formula  space group  functional  remark  result  measured
NiSi2S5  Pnma  r2SCAN+rVV10  -  largest atomic moment 1.41 μB; magnetisation 0.00 T; lead of parallel spins over the best other order -7 meV per magnetic atom  -
La10Co7Ga3  Pmc2_1  DFT-r2SCAN  -  largest atomic moment 1.62 μB; magnetisation 0.00 T; size of the spin polarisation at Fermi level 0.00 %; lead of parallel spins over the best other order -11 meV per magnetic atom  -
ZnFeInO4  P2/m  r2SCAN+U  -  largest atomic moment 3.84 μB; magnetisation 0.00 T; lead of parallel spins over the best other order -114 meV per magnetic atom  -
Fe2Co2B  P4/nmm  DFT-r2SCAN  -  largest atomic moment 2.93 μB; magnetisation 1.77 T; size of the spin polarisation at Fermi level 39 %; lead of parallel spins over the best other order 6 meV per magnetic atom  Fe2Co2B (amorphous): saturation magnetisation 1.499 T
Y2Ti2Si3  C2/c  DFT-r2SCAN  -  largest atomic moment 1.09 μB; magnetisation 0.14 T; size of the spin polarisation at Fermi level 5 %  -
SrMnN2  P2_1/c  DFT-r2SCAN  -  largest atomic moment 1.90 μB; magnetisation 0.00 T; lead of parallel spins over the best other order -102.2 meV per magnetic atom  -
AgMnSbO4F2  P2_1/c  r2SCAN+U  -  largest atomic moment 2.56 μB; magnetisation 0.00 T; lead of parallel spins over the best other order -3 meV per magnetic atom  -
Ru2WO6  Pmn2_1  r2SCAN+U  -  largest atomic moment 0.63 μB; magnetisation 0.00 T; lead of parallel spins over the best other order -32 meV per magnetic atom  -
Sr2CrMn2P2O2  I4/mmm  DFT-r2SCAN  -  largest atomic moment 3.68 μB; magnetisation 0.00 T; lead of parallel spins over the best other order -379 meV per magnetic atom  -
Ca2Fe6O11  R-3m  DFT-HSE06  -  largest atomic moment 3.63 μB; magnetisation 0.00 T; lead of parallel spins over the best other order -287 meV per magnetic atom  -
Mg4Ni2TcO8  Pmmn  r2SCAN+U  -  largest atomic moment 1.71 μB; magnetisation 0.00 T; lead of parallel spins over the best other order -30 meV per magnetic atom  -
TaWMn3Si  P63mc  DFT-r2SCAN  -  largest atomic moment 1.94 μB; magnetisation 0.00 T; size of the spin polarisation at Fermi level 0.00 %; lead of parallel spins over the best other order -28 meV per magnetic atom  -
AgBiRuO4  P4/nmm  r2SCAN+rVV10  the magnetic order is undecided  largest atomic moment 0.22 μB; magnetisation 0.08 T; size of the spin polarisation at Fermi level 52 %; lead of parallel spins over the best other order 0.0 meV per magnetic atom  -
Ac3Fe2Ge6  P-4m2  DFT-r2SCAN  the magnetic order is undecided  largest atomic moment 2.64 μB; magnetisation 0.03 T; size of the spin polarisation at Fermi level 12 %; lead of parallel spins over the best other order -52 meV per magnetic atom  -
Na9Fe4Mo5O24(PO4)  R3m  r2SCAN+U  -  largest atomic moment 3.84 μB; magnetisation 0.00 T; lead of parallel spins over the best other order -211 meV per magnetic atom  -
LuCr2Ga4  I4/mmm  DFT-PBEsol  the magnetic order is undecided  largest atomic moment 0.19 μB; magnetisation 0.04 T; size of the spin polarisation at Fermi level 2 %; lead of parallel spins over the best other order 1 meV per magnetic atom  -
Hg3O2(BF4)I2  P21/c  r2SCAN+rVV10  -  largest atomic moment 0.37 μB; magnetisation 0.00 T; lead of parallel spins over the best other order -4 meV per magnetic atom  -
Co2PdBi  I4/mmm  r2SCAN+rVV10  -  largest atomic moment 1.90 μB; magnetisation 0.70 T; size of the spin polarisation at Fermi level 53 %; lead of parallel spins over the best other order 25 meV per magnetic atom  -
Li6Ni2CuN3  R-3  DFT-r2SCAN  -  largest atomic moment 0.65 μB; magnetisation 0.00 T; size of the spin polarisation at Fermi level 0.00 %; lead of parallel spins over the best other order -12 meV per magnetic atom  -
Cu2Hg2SnO5  C2/c  r2SCAN+rVV10  -  largest atomic moment 0.62 μB; magnetisation 0.00 T; lead of parallel spins over the best other order -69 meV per magnetic atom  -
LiFe4N4  P21/m  DFT-r2SCAN  -  largest atomic moment 3.02 μB; magnetisation 0.00 T; size of the spin polarisation at Fermi level 0.00 %  -
Gd4MgMnCr2O12  P-1  r2SCAN+U  the magnetic order is undecided  largest atomic moment 6.85 μB; magnetisation 0.00 T  -
Cu2V2O7  Fdd2  r2SCAN+U  -  largest atomic moment 0.65 μB; magnetisation 0.00 T; lead of parallel spins over the best other order -9 meV per magnetic atom  ordered moment 0.93 μB (for Cu, neutron diffraction)
CoPd5Pb4Se4  P2/m  DFT-r2SCAN  -  largest atomic moment 1.73 μB; magnetisation 0.00 T; size of the spin polarisation at Fermi level 0.00 %; lead of parallel spins over the best other order -11 meV per magnetic atom  -
Ca2ScS4  Cmmm  DFT-r2SCAN  the magnetic order is undecided  largest atomic moment 0.18 μB; magnetisation 0.04 T; size of the spin polarisation at Fermi level 5 %; lead of parallel spins over the best other order 0.0 meV per magnetic atom  -
AgFeGeO4  I-4  r2SCAN+U  -  largest atomic moment 3.80 μB; magnetisation 0.00 T; lead of parallel spins over the best other order -4 meV per magnetic atom  -
Mg3RuO5  C2/m  DFT-r2SCAN  the magnetic order is undecided  largest atomic moment 1.31 μB; magnetisation 0.00 T; size of the spin polarisation at Fermi level 8 %  -
CrNbO5  P2_1/c  r2SCAN+U+rVV10  the magnetic order is undecided  largest atomic moment 0.81 μB; lead of parallel spins over the best other order 0.2 meV per magnetic atom  -
Ca4VO5  R-3m  DFT-r2SCAN  -  largest atomic moment 2.18 μB; magnetisation 0.00 T; lead of parallel spins over the best other order -110 meV per magnetic atom  -
CrOsO4  Pnc2  DFT-r2SCAN  -  largest atomic moment 2.25 μB; magnetisation 0.00 T  -
Ca5CAs2  Pmc2_1  r2SCAN+rVV10  -  largest atomic moment 0.12 μB; magnetisation 0.00 T  -
Fe6CoPt2  I4/mmm  DFT-r2SCAN  the magnetic order is undecided  largest atomic moment 3.10 μB; magnetisation 2.08 T; size of the spin polarisation at Fermi level 65 %; lead of parallel spins over the best other order 4 meV per magnetic atom  -